Calculated properties

## trigonal NbPtSe2Te2 in P-3m1
r²SCAN+rVV10 results
volume: 24.5 Å³ per atom

## C10H8ClNO2S in P-1
r²SCAN+D3(BJ) results
volume: 11.4 Å³ per atom

## triclinic C3H5N9 in P-1, at p = 3 GPa
HSE06+D3 results
volume: 8.5 Å³ per atom
observed: C3H5N9 (P-1) at ambient pressure: volume 9.92 Å³/atom (150 K, diffraction)

## monoclinic SrN6 in P21/m, uniaxial strain ε = +1.5% along [100]
OFR2 results
volume: 14.0 Å³ per atom